Calculated properties

| Compound | Space group | Case | observed | Functional | Remark | Computed E_gap [eV] |
|---|---|---|---|---|---|---|
| LiInAs | P-3m1 | on the lattice of LiInP | - | HSE06 hybrid DFT | - | 0.73 |
| Ga₄BAs₃Sb₂ | R3m | - | - | HSE06 hybrid DFT | - | 0.00 |
| GeP | P-3m1 | - | GeP (C2/m): band gap 0.9 eV | sX-LDA | - | 0.00 |
| BeZn₄Se₅ | I-4 | - | - | HSE06 hybrid DFT | - | 2.89 |
| ordered HgS₀.₂₅Se₀.₅Te₀.₂₅ | P3m1 | - | - | DFT-LDA | - | 0.00 |
| CaMg₂CdO₄ | Cmmm | - | - | DD-RSH-CAM | - | 5.30 |
| Ti2PdCu | P4/mmm | on the lattice of Sc2PdCu | - | DFT (PBEsol) | - | 0.00 |
| Sc2ZnO4 | R3m | - | - | HSE06 hybrid DFT | - | 4.49 |
| VWRhPt | Pmmm | - | - | HSE06 hybrid DFT | - | 0.00 |
| Cd3ZnSe4 | Amm2 | - | - | r2SCANh | - | 1.66 |
| ordered Ba₀.₅Sr₀.₅LaAu₂Sn₂ | C2/m | - | - | HSE06 hybrid DFT | - | 0.00 |
| V₂Ti₂CN | Pm | - | - | HSE06 hybrid DFT | - | 0.00 |
| BiGaSb₂S₆ | R3m | on the lattice of BiInSb2S6 | - | HSE06+D3(BJ) | - | 0.94 |
| KSnS₃ | P-1 | -4.5% biaxial strain in the (001) plane | - | RS-DDH | - | 2.72 |
| AlGa₃N₃Sb | Cm | - | - | HSE06 hybrid DFT | - | 0.00 |
| ordered Mg₀.₅Hg₀.₅Te | P-4m2 | +1% biaxial strain in the (001) plane, other dimensions held | - | B3LYP+SOC | - | 1.16 |
| Cs3TlF4 | R3m | -2% biaxial strain in the (0001) plane | - | optB88-vdW | - | 4.13 |
| Heusler TiRu2Sn | Fm-3m | - | - | r2SCAN+SOC | doubtful: the gap is so narrow that the bands may be crossed or inverted | 0.14 |
| Rb₂CdF₂Cl₂ | I4/mmm | - | - | WC | - | 3.66 |
| AlAs | - | +1% biaxial strain in the (111) plane, other dimensions held | unstrained AlAs (F-43m): band gap 2.17 eV (298 K) | HSE06 hybrid DFT | - | 2.10 |
| YScNb₂Ge₂ | P4mm | - | - | HSE06 hybrid DFT | - | 0.00 |
| BaSi₂ | P6/mmm | +1% uniaxial strain along [11-20], other dimensions held | unstrained BaSi2 (phase not stated): band gap 1.3 eV (approximate value) | AM05 | - | 0.00 |
| orthorhombic WO₃ | Pbcn | - | WO3 (phase not stated): band gap 2.7 eV (indirect, approximate) | HSE06 hybrid DFT | doubtful: two programs disagree under PBEsol | 2.74 |
| Zr₃Pt₃Ge₂C | I-4m2 | - | - | DFT-LDA | - | 0.55 |
| AgHg₂AlTe₄ | I-42m | at 3 GPa | - | evGW0@r2SCAN | - | 1.15 |
| Ir₂AlSi | Fm-3m | - | - | r2SCAN+rVV10 | - | 0.00 |
| ScSnN | P-6m2 | - | - | DFT (PBEsol) | - | 0.00 |
| Pb2CdI6 | P-31m | - | - | PBEsol+D3 | - | 2.03 |
| KNbO3 | P4mm | - | - | DD-r2SCANH | - | 3.53 |
| Y2VAsO8 | I-4m2 | - | - | SCAN0 | - | 6.05 |
| AgIn₅ | P4/mmm | - | - | DFT (PBEsol) | - | 0.00 |
| Cs₂ZrBr₅I | I4mm | +1.6% biaxial strain in the (100) plane, other dimensions held | - | DFT-LDA | - | 2.22 |